DFT results

r²SCAN+D4 run on C₈H₈N₁₈O₈ in P1̄, (001) in-plane biaxial strain of +1% finished: mean atomic volume = 10.2 Å³ per atom [measured: unstrained C8H8N18O8 (P-1): volume = 10.31 Å³/atom (85 K, diffraction)]
HSE run on SrAg₂SeTe in P3m1, (101̄0) in-plane biaxial strain of -3% finished: mean atomic volume = 26.4 Å³ per atom
r²SCAN run on intermetallic TiMoCo₆ in P6̄m2, (0001) in-plane biaxial strain of -3% finished: lattice parameter along the a axis = 4.887 Å, lattice parameter c = 4.126 Å, density ρ = 9.677 g/cm3, average nearest-neighbour interatomic distance = 2.378 Å, minimum first-shell coordination distance d_min of Mo = 2.444 Å, maximum first-shell bond length around molybdenum = 2.525 Å
revTPSS run on intermetallic MgTiNi₄ in F4̄3m finished: mean atomic volume = 12.3 Å³ per atom